NaAsSeTe [R3m]
functional: PBEsol
Voigt–Reuss–Hill shear modulus: 22.41 GPa
VRH-averaged elastic modulus E: 56.45 GPa
C$_{11}$: 82.80 GPa
C$_{12}$: 22.96 GPa
C$_{13}$: 22.87 GPa

trigonal CdZn$_{5}$Se$_{3}$Te$_{3}$ [P3m1, No. 156]
functional: Stillinger-Weber (force field)
Voigt–Reuss–Hill shear modulus: 27.98 GPa
VRH-averaged elastic modulus E: 73.75 GPa
C$_{11}$: 113.3 GPa
C$_{12}$: 53.95 GPa
C$_{13}$: 43.07 GPa
C$_{33}$: 103.2 GPa

wurtzite beryllium selenide [P6$_{3}$mc, No. 186]
functional: r2SCAN
Voigt–Reuss–Hill shear modulus: 55.60 GPa
VRH-averaged elastic modulus E: 135.4 GPa
C$_{11}$: 160.0 GPa
C$_{12}$: 46.97 GPa
C$_{13}$: 30.19 GPa

MgO [P42/mnm], on the lattice of ZnO
functional: PBEsol
Voigt–Reuss–Hill shear modulus: 37.36 GPa
VRH-averaged elastic modulus E: 101.1 GPa
C$_{11}$: 129.4 GPa
C$_{12}$: 99.76 GPa
C$_{13}$: 97.06 GPa
experimental value: unstrained MgO (Fm-3m): shear modulus 131 GPa; unstrained MgO (NaCl type, Fm-3m): Young's modulus 310 GPa (polycrystal)

monoclinic CsNdNi$_{4}$As$_{4}$ [C2/m, No. 12]
functional: MACE-MPA-0 (machine-learned potential)
Voigt–Reuss–Hill shear modulus: 20.17 GPa
VRH-averaged elastic modulus E: 54.03 GPa
Poisson's ratio (Voigt–Reuss–Hill average): 0.339
v$_{L}$ (polycrystal): 3.486 km s⁻¹
isotropic aggregate V$_{S}$: 1.718 km s⁻¹
Θ$_{D}$ (elastic): 212.6 K

monoclinic MgCd$_{5}$Se$_{5}$Te [Cm, No. 8]
functional: PET-MAD-S 1.6 (machine-learned potential)
Voigt–Reuss–Hill shear modulus: 15.63 GPa
VRH-averaged elastic modulus E: 42.06 GPa
Poisson's ratio (Voigt–Reuss–Hill average): 0.346
v$_{L}$ (polycrystal): 3.562 km s⁻¹
isotropic aggregate V$_{S}$: 1.730 km s⁻¹
Θ$_{D}$ (elastic): 187.6 K

tetragonal ordered Hg$_{0.5}$Cd$_{0.5}$Se$_{0.5}$Te$_{0.5}$ [I-4m2, No. 119]
functional: Stillinger-Weber (force field)
Voigt–Reuss–Hill shear modulus: 19.98 GPa
VRH-averaged elastic modulus E: 52.48 GPa
highest zone-center phonon frequency of the computed cell: 234.2 1/cm
relative energy vs. Pmm2 ordering: 0.450 meV per atom
Poisson's ratio (Voigt–Reuss–Hill average): 0.313
v$_{L}$ (polycrystal): 3.239 km s⁻¹

trigonal GeSi$_{11}$ [P3m1, No. 156]
functional: MACE-MPA-0 (machine-learned potential)
Voigt–Reuss–Hill shear modulus: 48.14 GPa
VRH-averaged elastic modulus E: 121.4 GPa
C$_{11}$: 160.5 GPa
C$_{12}$: 53.27 GPa
C$_{13}$: 40.98 GPa
C$_{33}$: 171.5 GPa

BaSnSO6 [F-43m]
functional: MACE-MPA-0 (machine-learned potential)
Voigt–Reuss–Hill shear modulus: 87.37 GPa
VRH-averaged elastic modulus E: 210.8 GPa
C$_{11}$: 219.0 GPa
C$_{12}$: 70.08 GPa
C$_{44}$: 97.24 GPa
Poisson's ratio (Voigt–Reuss–Hill average): 0.206

chalcopyrite silver gallium telluride
functional: LDA
Voigt–Reuss–Hill shear modulus: 19.75 GPa
VRH-averaged elastic modulus E: 52.76 GPa
C$_{11}$: 71.70 GPa
C$_{12}$: 45.76 GPa
C$_{13}$: 45.14 GPa

monoclinic ordered InGa$_{0.5}$Al$_{0.5}$O$_{3}$ [Cm, No. 8]
functional: PBE
Voigt–Reuss–Hill shear modulus: 36.34 GPa
VRH-averaged elastic modulus E: 97.32 GPa
Poisson's ratio (Voigt–Reuss–Hill average): 0.339
v$_{L}$ (polycrystal): 5.099 km s⁻¹
isotropic aggregate V$_{S}$: 2.517 km s⁻¹

rhombohedral ordered AlP$_{0.375}$As$_{0.625}$ [R3m, No. 160]
functional: GFN1-xTB (tight binding)
Voigt–Reuss–Hill shear modulus: 31.45 GPa
VRH-averaged elastic modulus E: 81.78 GPa
C$_{11}$: 118.1 GPa
C$_{12}$: 47.39 GPa
C$_{13}$: 39.29 GPa
C$_{33}$: 126.2 GPa